DFT-PBEsol gives ordered Ag₂PbSe₁.₅S₁.₅ (space group Cm, no. 8) (1 + 1 superlattice) an energy of formation of -0.08 eV/atom.

DFT-r2SCAN predicts that Mg4Y6AlZn (space group P2/m) (1 + 1 superlattice) has a density of states within about 0.4 eV of the Fermi level of 0.837 states/eV per atom.

DFT-r2SCAN predicts that Ru₂CaSiGe (space group I4mm, no. 107) has a volume of 17.5 Å³/atom.

DFT-PBEsol predicts that WNbC₂ (space group Pmm2, no. 25) (3 + 3 superlattice) has a volume of 10.8 Å³/atom.

DFT-HSE06 gives AlB2-type calcium disilicide a volume of 20.3 Å³/atom. When CaSi2 (P-3m1) is measured, the volume is 22.25 Å³/atom (diffraction).

DFT-PBEsol gives Fe3Al (space group Fm-3m) a volume of 11.3 Å³/atom.

DFT-r2SCAN predicts that AuCuAgI₂Br₂ (space group C2, no. 5) (1 + 1 superlattice) has a density of states within about 0.4 eV of the Fermi level of 0.822 states/eV per atom.

DFT-r2SCAN predicts that CuKC₂ (space group P4/mmm, no. 123) has a hole mass (harmonic mean over directions) of 1.026 m_e.